Simulation summary

Crystal	Symmetry	Case	Functional	Remark	Calculated band gap E_g [eV]	measured
Ca1 S1 Se1 Y1	P4mm, tetragonal	-	r2SCAN meta-GGA	-	0.00	-
Ca6 Cd2 N1	Fm3̄m, cubic	-	r2SCAN+SOC	-	0.00	-
Co1 Ge2 Ni7 Si2	Pm, monoclinic	-	rSCAN	-	0.00	-
Co1 Ga3 Ni2	P4/mmm, tetragonal	-	r2SCAN+SOC	-	0.00	-
C₄H₈N₂O₂Se	P1̄, triclinic	-1% biaxial strain in the (010) plane	DD-r2SCANH	-	4.90	-
ordered PbS₀.₅Se₀.₅	P4/nmm, tetragonal	-	r2SCAN+rVV10	-	0.55	PbS0.5Se0.5 (alloy, Fm-3m): band gap 0.33 eV (300 K)
S3 Se2 Sn3 Te1	P3m1, trigonal	-1.6% biaxial strain in the (0001) plane	DFT-LDA	-	0.00	-
YNiGe2	Cmcm	-	AM05	-	0.00	-
S4 Se2 V1 Zr2	P3m1, trigonal	-	HSE06+D3(BJ)	-	0.27	-
Se1 Sn1 Te1	C2/m, monoclinic	-	HSE06 hybrid DFT	-	0.00	-
NbAs (niobium arsenide)	I4₁md, tetragonal	-2.25% uniaxial strain along [110]	LAK	-	0.00	unstrained NbAs (I41md): band gap 0 eV (metallic, no gap)
MoAu5	Cmmm	-	optB86b-vdW	not the ground state	0.00	-